Computed values

Within PBE+D3(BJ), Mo1 S1 Te1 (P-3m1) (+3% biaxial strain in the (0001) plane) is found to have a theoretical VBM–CBM gap of 0.0 eV.
C2 N3 Nb5 (R-3m) (+0.5% biaxial strain in the (10-10) plane) was studied in DFT (PBE) (remark: doubtful), where its mean density of states in a window of roughly ±0.2 eV centred on EF equals 0.411 states/eV per atom.
As1 O7 V1 Zn2 (C2/m) was studied in DFT (PBEsol) (remark: doubtful), where its hole effective mass (harmonic mean over directions) equals 1.982 m₀.
Within MACE-MPA-0 (machine-learned potential), B2 Hf1 Ta1 (P4/mmm) is found to have a mean atomic volume of 13 Å^3/atom.
N1 Ru1 Ta1 (P4/nmm) was studied in DFT (PBEsol), where its ρ_calc equals 13.90 g/cm3, its average distance from each atom to its closest neighbor equals 2.116 Å, its unit-cell parameter a equals 2.999 Å, its c lattice constant equals 7.868 Å and its avg. 1NN shell distance (Ru site) equals 2.098 Å.
As1 K1 Mg1 (P4/nmm) (on the lattice of KMgSb) was studied in PET-OMat-S (machine-learned potential), where its min. optical phonon freq. at Γ (imag. as negative) equals 69.43 cm⁻¹.
Experiment gives Si0.5Ge0.5 (diamond-type random alloy, Fd-3m) a highest zone-centre phonon of 490 cm⁻¹ (film, 300 K, Raman scattering). Within DFT (PBEsol), zinc-blende SiGe (F-43m) (remark: without LO-TO splitting) is found to have an ω_max(Γ) of 407 cm⁻¹.
Mo3 N4 Ti1 (P-6m2) was studied in MACE-MPA-0 (machine-learned potential), where its mean atomic volume equals 10 Å^3/atom.
When Ag2 K1 P1 S4 (I-42m) is measured, the band gap is 2.92 eV (powder, optical absorption edge). Ag2 K1 P1 S4 (I-42m) was studied in DFT (PBE), where its theoretical VBM–CBM gap equals 1.2 eV.
Within DFT (PBEsol), fcc Ac is found to have a mean density of states in a window of roughly ±0.2 eV centred on EF of 1.922 states/eV per atom, a GH of 15.47 GPa, a Young's modulus (Voigt–Reuss–Hill average) of 38.68 GPa, an elastic tensor component C11 of 39.76 GPa, an elastic tensor component C12 of 18.81 GPa and an elastic tensor component C44 of 20.09 GPa.
AlB2-type YB2 (P6/mmm) was studied in r2SCAN meta-GGA, where its bulk modulus B equals 167 GPa.
Cd1 Cu3 S2 Se2 (P3m1) was studied in PET-OMAD-S (machine-learned potential), where its GH equals 11.47 GPa, its Young's modulus (Voigt–Reuss–Hill average) equals 32.68 GPa, its elastic tensor component C11 equals 81.18 GPa, its elastic tensor component C12 equals 64.65 GPa, its elastic tensor component C13 equals 63.11 GPa and its elastic tensor component C33 equals 120.7 GPa.
Ge1 Sc2 Se2 Te2 (Imm2) was studied in SevenNet-l3i5 (machine-learned potential) (remark: without LO-TO splitting), where its ω_max(Γ) equals 211 cm⁻¹.
CsCl-type RuSi (Pm-3m) was studied in PET-MAD-S 1.6 (machine-learned potential) (remark: without LO-TO splitting), where its ω_max(Γ) equals 246 cm⁻¹.
Ge3 Si3 Sn2 (P3m1) was studied in DFT-LDA, where its min. optical phonon freq. at Γ (imag. as negative) equals 41.65 cm⁻¹.
As1 La1 Te3 (P21/m) (+1.5% uniaxial strain along [100]) was studied in DFT-LDA, where its strain energy equals 2.199 meV per atom and its uniaxial tensile stress (negative in compression) equals 1.543 GPa.
Within HSE06 hybrid DFT, Cd1 Mg4 S5 (I-4m2) is found to have a theoretical direct band gap of 3.826 eV.
Within HSEsol, Cd3 S2 Se1 (P-3m1) is found to have a theoretical direct band gap of 1.280 eV.
Co1 F5 Hg1 (P21/c) was studied in PBE+U, where its largest local spin magnetic moment μ_spin equals 3.230 μB.
Nb1 O5 Ta1 (Pm) (-0.75% uniaxial strain along [100]) was studied in DFT (PBE), where its theoretical direct band gap equals 2.410 eV.
As1 Cl1 Cu1 P1 (P3m1) (on the lattice of CuSbPCl) was studied in r2SCAN+D3(BJ), where its theoretical VBM–CBM gap equals 0.3 eV.
Within DFT (PBEsol), Ba2 O6 Sc1 Ta1 (Pmm2) is found to have a ΔEf of -3.3 eV/atom.
Sc2InGaO6 (R3) (+0.5% biaxial strain in the (0001) plane) was studied in r2SCAN meta-GGA (remark: doubtful), where its hole effective mass (harmonic mean over directions) equals 2.280 m₀.
Within DFT (PBEsol), Ga2 Hg2 Mn1 (Fmmm) (remark: not the ground state) is found to have a ρ_calc of 9.999 g/cm3, an average distance from each atom to its closest neighbor of 2.504 Å, a unit-cell parameter a of 5.903 Å, a b-axis length of 7.554 Å, a c lattice constant of 8.872 Å and a mean Ga-site bond distance (CN = 2) of 2.397 Å.